crystal; space group; method; bulk modulus [GPa]; measured
PdAu₂Zn₅; I4/mmm, tetragonal; r2SCAN; 131; -
Ba3Bi2O8; R-3m; r2SCAN; 67; -
VZnGa; P4/nmm; r2SCAN; 97; -
LaNiO3; R-3c; r2SCAN+U; 174; bulk modulus = 188 GPa (powder, room-temperature measurement)